When tetragonal TaNb2Mo5 in I4/mmm (-1% biaxial strain in the (001) plane) is calculated with HSE, the volume per atom is 16.0 Å³ per atom.

When orthorhombic IrCu2Al4 in Cmmm is calculated with OFR2, the volume per atom is 14.2 Å³ per atom.

When cubic PtZnIn in F-43m is calculated with GGA-PBEsol, the volume per atom is 19.3 Å³ per atom.

We ran SevenNet-0+D3(BJ) (machine-learned potential) on tetragonal lanthanum copper oxysulfide in P4/nmm (at 5 GPa) and found that its volume per atom is 15.5 Å³ per atom. In experiments on LaCuOS (P4/nmm) at ambient pressure, the volume is 17.00 Å³/atom (diffraction).